Calculated properties

Compound, Space group, Case, Functional, Result, experiment
ordered In0.5Al0.5Sb, P3m1, -, PBE, cell parameter a 4.518 angstrom; cell parameter along the c axis 7.444 angstrom; density 4.863 g/cc; mean nearest-neighbour (NN) spacing 2.736 angstrom; minimum distance between any two atoms 2.696 angstrom, -
InAlO3, R32, "Sn substituting for In, 25% Sn", LDA, cell parameter a 5.187 angstrom; cell parameter along the c axis 13.52 angstrom; ⟨d⟩ from the doped site to its 6 NNs 2.205 angstrom; relative change in mean atomic volume 1.602 %, -
HfRhGe, P-62m, -, PBEsol, cell parameter a 6.550 angstrom; cell parameter along the c axis 3.890 angstrom; density 12.20 g/cc; mean nearest-neighbour (NN) spacing 2.597 angstrom; average distance d_avg from Ge to the 9 nearest atoms 2.655 angstrom, "a = 6.591, c = 3.882 Å (X-ray powder diffraction)"
Na4PtO4, I4/m, -, PBEsol, cell parameter a 7.128 angstrom; cell parameter along the c axis 4.675 angstrom; density 4.907 g/cc; mean nearest-neighbour (NN) spacing 2.094 angstrom, -
WMoSTe3, P3m1, "I substituting for Te (site 3 of 3), 16.7% I", rev-vdW-DF2, cell parameter a 3.430 angstrom; cell parameter along the c axis 13.76 angstrom; ⟨d⟩ from the doped site to its 3 NNs 2.851 angstrom; relative change in mean atomic volume 0.423 %, -
ordered WS1.5Se0.5, P3m1, -, PBE+D3(BJ), cell parameter a 3.183 angstrom; cell parameter along the c axis 12.30 angstrom, -
Sr3HfTi2O9, P4/mmm, "La substituting for Sr (site 2 of 2), 1 in 6", PBE, cell parameter a 4.030 angstrom; cell parameter along the c axis 11.97 angstrom; ⟨d⟩ from the doped site to its 12 NNs 2.781 angstrom; relative change in mean atomic volume 0.197 %, -
WGeSi, I4mm, "Ga-on-Ge substitution (Ga_Ge), site fraction 1/9", r²SCAN, cell parameter a 3.263 angstrom; cell parameter along the c axis 8.018 angstrom; ⟨d⟩ from the doped site to its 10 NNs 2.675 angstrom; relative change in mean atomic volume 0.013 %, -
Ga2AlN3, R3, "Si-on-Ga substitution (Si_Ga) (site 2 of 2), site fraction 1/16", PBE, cell parameter a 5.516 angstrom; cell parameter along the c axis 15.56 angstrom; ⟨d⟩ from the doped site to its 4 NNs 1.804 angstrom; relative change in mean atomic volume 0.063 %, -
ordered Cd0.75Hg0.25S0.5Se0.5, Pmm2, "I-on-Se substitution (I_Se) (next to 2 Cd and 2 Hg), site fraction 1/8", PBE, cell parameter a 4.315 angstrom; cell length b 8.717 angstrom; cell parameter along the c axis 6.146 angstrom; ⟨d⟩ from the doped site to its 4 NNs 3.070 angstrom; relative change in mean atomic volume 2.709 %, -
ordered Sn0.5Ge0.5O2, Pmn21, -, PBE, cell parameter a 3.082 angstrom; cell length b 9.329 angstrom; cell parameter along the c axis 4.631 angstrom, -
SrCu4As2, R-3m, "S-on-As substitution (S_As), 25% S doping", r²SCAN, cell parameter a 4.131 angstrom; cell parameter along the c axis 24.18 angstrom; ⟨d⟩ from the doped site to its 4 NNs 2.535 angstrom; relative change in mean atomic volume 1.373 %, -